Simulation summary

Compound, Symmetry, Case, measured, Theory, Remark, Volume [Å³/atom]
trigonal AlBN2, "P3m1, trigonal", -1.6% biaxial strain in the (0001) plane, -, SCAN, -, 8.0
monoclinic Hf3W3C5, "Cm, monoclinic", +1.5% biaxial strain in the (001) plane, -, PET-OMat-S (machine-learned potential), -, 12.5
tetragonal Sn2Al, "I4/mmm, tetragonal", -3% uniaxial strain along [110], -, SevenNet-l3i5 (machine-learned potential), -, 24.2
cubic magnesium hexafluorozirconate, "Fm-3m, cubic", -, -, RPBE, -, 17.1
GaAlB2As4, Pmm2, -, -, SevenNet-l3i5 (machine-learned potential), doubtful: it relaxed to a cell whose proportions differ from the given one's by over 8%, 19.1
trigonal MnNi4Co5, "P3m1, trigonal", -1.5% uniaxial strain along [1-100], -, PET-OMat-S (machine-learned potential), -, 10.7
rhombohedral Co4NiSi10, "R-3m, rhombohedral", +2.4% biaxial strain in the (10-10) plane, -, GFN1-xTB (tight binding), -, 14.2
LiNiO2, P4/mmm, -, -, GGA-PBEsol, -, 7.7
tetragonal WPt, "P4/mmm, tetragonal", -1.5% uniaxial strain along [110], -, GGA-PBE, -, 15.5
K2NiF4-type distrontium ruthenate, -, -, volume = 13.64 Å³/atom (diffraction), GGA-PBE, -, 13.9
AgCuIn2Se2S2, P-4, -0.8% biaxial strain in the (100) plane, -, PET-MAD-S 1.6 (machine-learned potential), -, 24.4
hexagonal TiWGe, "P-62m, hexagonal", at 3 GPa, -, PET-OMAD-S (machine-learned potential), -, 15.2
monoclinic palladium(II) bromide, "C2/c, monoclinic", -, volume = 27.39 Å³/atom (diffraction), PBE+D3(BJ), -, 26.8
monoclinic CuGaCl4, "P2/m, monoclinic", -, "CuGaCl4 (P-42c): volume = 24.90 Å³/atom (288 K, diffraction)", PBE+D3(BJ), -, 21.2
tetragonal ZnPb3O4, "P4mm, tetragonal", -0.5% uniaxial strain along [100], -, PET-OMAD-S+D3(BJ) (machine-learned potential), -, 16.8
trigonal TaWSe2Te2, "P3m1, trigonal", -, -, PBE+D3(BJ), -, 22.8
tetragonal TaGeSi, "I4mm, tetragonal", +0.75% biaxial strain in the (001) plane, -, PET-OMAD-S (machine-learned potential), -, 15.3
orthorhombic Sc2AlN3, "Immm, orthorhombic", -, -, PET-MAD-S 1.6 (machine-learned potential), -, 10.3
trigonal TiSn2S3Se3, "P3m1, trigonal", -1.6% uniaxial strain along [1-100], -, PBE+D3(BJ), -, 22.5
trigonal ordered InSe0.5S0.5, "P-3m1, trigonal", -, -, PET-MAD-S 1.6+D3(BJ) (machine-learned potential), -, 27.8
rhombohedral Li2Sn2C3, "R3m, rhombohedral", -0.8% biaxial strain in the (0001) plane, -, PET-OMAD-S (machine-learned potential), -, 13.7
trigonal ordered Mg0.25Zn0.75Se, "P3m1, trigonal", -, -, PET-OMAD-S (machine-learned potential), -, 23.3
tetragonal copper zinc silicon selenide, "I-42m, tetragonal", -, -, LDA, -, 20.1
tetradymite-type Sb2SeTe2, -, +1.5% biaxial strain in the (0001) plane, "unstrained Sb2SeTe2 (R-3m): volume = 30.32 Å³/atom (302 K, diffraction)", PET-OMat-S+D3(BJ) (machine-learned potential), -, 29.6